Computed values

Task: estimate the r2SCAN+rVV10 result for Bi2CdSe4 in C2/m.
Answer: calculated density 7.31 g/cc, decomposition energy (negative if stable) 5 meV per atom and cohesive energy per atom 2.98 eV/atom

Task: estimate the DFT (r2SCAN) result for Y9Ni2As5Se4 in R-3m.
Answer: net magnetic moment μ 0.00 μ_B/atom

Q: What does hybrid DFT (HSE06) give for CaMg2Bi2 in P-3m1?
A: The calculated band gap is 1.09 eV.

Q: What does r2SCAN+rVV10 give for Cs2WSe4 in Pnma?
A: The ΔHf is -1.04 eV/atom.

Task: estimate the DFT (r2SCAN) result for Ca2Pd6Cu11 in R-3m.
Answer: calculated density 8.51 g/cc, decomposition energy (negative if stable) 8 meV per atom, cohesive energy per atom 4.03 eV/atom and density of states at the Fermi level 0.30 per eV per atom

Task: estimate the r2SCAN+U result for NiMoO3 in R3c.
Answer: ΔHf -1.64 eV/atom

Q: What does DFT (r2SCAN) give for La2MnGe6 in Amm2?
A: The calculated density is 6.40 g/cc, the decomposition energy (negative if stable) is 115 meV per atom, the cohesive energy per atom is 4.26 eV/atom and the density of states at the Fermi level is 0.38 per eV per atom.

Task: estimate the r2SCAN+rVV10 result for spinel CdCr2Se4 in Fd-3m.
Answer: net magnetic moment μ 0.86 μ_B/atom
In the lab, it shows a saturation moment per atom of 0.8443 μB (single crystal, 4.5 K, dc saturation magnetization at 60 kOe).

Q: What does DFT (PBE) give for Ta2OsB2 in P4/mbm?
A: The net magnetic moment μ is 0.00 μ_B/atom.

Task: estimate the r2SCAN+rVV10 result for CsNbTe3 in Pnna.
Answer: volume per atom 35.5 Å^3/atom

Task: estimate the DFT (r2SCAN) result for YFe2O4 in P2/c.
Answer: net magnetic moment μ 0.00 μ_B/atom

Task: estimate the DFT (PBE) result for RbBiF6 in R-3m.
Answer: net magnetic moment μ 0.00 μ_B/atom

Q: What does DFT (PBE) give for ScFe2Co3 in P6/mmm?
A: The volume per atom is 13.4 Å^3/atom.

Q: What does DFT (r2SCAN) give for TcCl2F2 in P-421m?
A: The spin polarisation of the current along its most favourable direction is 0.0 %, the max. AM spin splitting is 0.00 eV, the average altermagnetic spin splitting is 0.000 eV and the altermagnetic (AM) stabilisation energy ΔE = min(E_non-AM) − min(EAM) is -2.4 meV per magnetic atom.

Task: estimate the DFT (PBE) result for TiS2 in Pnma.
Answer: volume per atom 16.0 Å^3/atom
In experiments on TiS2 (C2/m), the volume is 39.12 Å³/atom (diffraction).

Q: What does DFT (PBE) give for MnCo2PdN in P4/mmm?
A: The calculated band gap is 0.00 eV.